Computed values

D022 VPt3; PBEsol; magnetic moment 0.12 μB per atom; vs experimental value: saturation moment per atom = 0.025 μB (4.2 K, high-field magnetization to 150 kOe)
tetragonal SrPdRhGe2 (space group #129), N(i)⁰ center, 30-atom supercell, referenced to the pure elements; HSE06 (remark: doubtful: it includes the strain energy of another functional's geometry); formation energy 1.16 eV
Sn2In3AuS8 (space group R3m), neutral In vacancy, 28-atom cell; r2SCAN+D3(BJ); density of states within about 0.4 eV of the Fermi level 0.200 states/eV per atom
Mg2YPt9 (space group P4/mmm), Sn substituting for Mg, 1 in 4; PET-MAD-S 1.6 (machine-learned potential); substitution energy 0.81 eV
Nb5Se4 (space group I4/m), Pt substituting for Nb (7-fold site), 1 in 15; HSE06; density of states within about 0.4 eV of the Fermi level 0.365 states/eV per atom
K2PbW2O8 (space group R-3m); PBEsol; electron effective mass 1.40 electron masses
monoclinic Zr3Nb2N5 (space group #12); PET-MAD-S 1.6 (machine-learned potential); formation energy -1.64 eV per atom
triclinic Ge4RuP4 (space group #1); HSE06; volume 18.0 Å³ per atom
tetragonal Hg2PoTe (space group #123), Sn(Po) center, 1 of 8 replaced; r2SCAN+SOC (remark: doubtful: it includes the strain energy of another functional's geometry); substitution energy 0.38 eV
orthorhombic Hf6CN5 (space group #65), (010) surface plane, 20.4 Å thick; WC (remark: doubtful: it includes the strain energy of another functional's geometry); surface energy 1.64 J/m²
ZrInAl2 (space group I-4m2), neutral Al vacancy (site 1 of 2), 36-atom cell; r²SCAN; density of states within about 0.4 eV of the Fermi level 0.423 states/eV per atom
monoclinic MgZn3SSe3 (space group #8), (010) surface plane, 8.0 Å thick; HSE06; ionization energy 6.64 eV
tetragonal Zr3Pd2In (space group #123), (110) surface plane, 6.6 Å thick; HSE06; calculated band gap 0.00 eV
tetragonal Sc2VNi9 (space group #123); HSE12; density of states within about 0.4 eV of the Fermi level 0.235 states/eV per atom
monoclinic Na2CrF4 (space group #14), (010) surface plane, 18.7 Å thick; vdW-DF-C09; electron affinity 1.47 eV
orthorhombic MnCr3Ga2 (space group #38); r²SCAN; density 8.085 g/cm³; mean distance to the nearest neighbour 2.426 Å; lattice constant a 4.107 Å; lattice constant b 4.109 Å; lattice constant c 8.528 Å; mean distance from Mn to its 8 nearest neighbours 2.463 Å
monoclinic GaAl3P3As (space group #6), Al(P)⁰ center (next to 3 Al and 1 Ga), supercell size: 32 atoms; PBEsol (remark: doubtful: the moment doesn't fit the electron count, so bands are partly filled on this k-mesh); net spin moment of the cell 1.472 μB; largest spin moment on one atom 0.122 μB
Zr2Se3Te (space group Cc); rev-vdW-DF2; density of states within about 0.4 eV of the Fermi level 0.193 states/eV per atom
cubic ZrNiCuAl (space group #216), (110) surface plane, 4.3 Å thick; HSE12s (remark: doubtful: it includes the strain energy of another functional's geometry); surface energy 1.83 J/m²
orthorhombic ordered MgS0.2Se0.8 (space group #44); DD-PBE0; calculated band gap 4.08 eV
rhombohedral PtAl4Si (space group #166), (10-10) surface plane, 7.3 Å thick; PBEsol; surface energy 1.35 J/m²
hexagonal TaWIr6 (space group #187), H(i)⁰ center, supercell size: 24 atoms; LDA; density of states within about 0.4 eV of the Fermi level 0.462 states/eV per atom
tetragonal CaMgGa3 (space group #119); r2SCAN+D4; calculated band gap 0.00 eV
D023 zirconium trialuminide (space group #139), (100) surface plane, 6.0 Å thick; LDA; work function 4.47 eV; vs experimental value: ZrAl3 (phase not stated): work function = 3.31 eV (1400 K, approximate)
L12 Fe3Ga (space group Pm-3m), V substituting for Fe, 1 in 24; PBEsol (remark: doubtful); substitution energy -0.05 eV
monoclinic CdAl4As4Se (space group #8); LDA; calculated band gap 1.39 eV
tetragonal Cs2PdH2 (space group #139), V(Cs)⁰ center, 25-atom supercell, referenced to the pure elements; WC (remark: doubtful: it includes the strain energy of another functional's geometry); formation energy 1.68 eV
monoclinic Ru2IrRhCo (space group #15); PET-OMat-S (machine-learned potential); bulk modulus 262 GPa
hexagonal Sc4SnC2Se (space group #187), (11-20) surface plane, 5.1 Å thick; PBEsol; ionization energy 3.50 eV
ScNbO4 (space group C2/m), (110) surface, 3.7 Å film; HSE06; calculated smallest direct gap 5.717 eV; vs experimental value: bulk ScNbO4 (monoclinic wolframite-type, P2/c): band gap = 4.8 eV (powder, UV-vis diffuse reflectance)
monoclinic Y6InTe5 (space group #12), V(Te)⁰ center (site 1 of 3), supercell size: 36 atoms; r²SCAN; density of states within about 0.4 eV of the Fermi level 0.430 states/eV per atom
alpha-Li2IrO3 (space group C2/m), Bi substituting for Ir, 1 in 6; r²SCAN (remark: doubtful); substitution energy 0.02 eV